Simulation summary

When LuCrB4 (Pbam, No. 55) is calculated with r²SCAN, the formation energy per atom is -0.7 eV atom⁻¹.
We ran r2SCAN+rVV10 on ScRhSi (Pnma, No. 62) and found that its formation energy per atom is -1.2 eV atom⁻¹.
When Zn2SbN3 (Imm2, No. 44) is calculated with HSE06, the calculated E_gap is 0.9 eV. Measurements on Zn2SbN3 (alloy, P63mc) find a band gap of 1.55 eV (film, 4.25 K, near-band-edge photoluminescence).
We ran r²SCAN on Ba8Ti3SiS16 (Pm) and found that its ε_elec from r2SCAN is 5.04.
We ran r2SCAN, for the best-conducting or the mean polarisation on Cd3Se (P4/mmm, No. 123) (wavelength: 633, thickness: 10) and found that its energy of the lowest-lying plasmon mode for the most conducting or the mean polarization is 9.11 eV.
We ran HSE06 on Ti2Te3Se3O16 (R-3) and found that its total magnetic moment per atom is 0.0 Bohr magnetons per atom.
We ran the Bethe-Salpeter equation (on r2SCAN's bands) on beta-SeO2 and found that its Bethe-Salpeter binding energy E_b of the first singlet exciton is 1.246 eV, its energy of the first bright exciton relative to the lowest singlet exciton is 0.000 meV, its splitting between the lowest singlet and the first non-dark singlet is 0.000 meV, its total oscillator strength f_tot of the first bright exciton is 3.61 per nm³, its oscillator strength of the first bright exciton along its strongest polarization direction is 10.8 per nm³ and its exciton singlet–triplet splitting is 481.6 meV.
We ran r2SCAN+U on K3CoF6 (Fm-3m, No. 225) and found that its density ρ is 3.06 g cm⁻³ and its energy relative to the most stable decomposition products is 26 meV atom⁻¹. In the lab, K3CoF6 (Fm-3m) shows a density of 3.11 g/cm³ (cubic).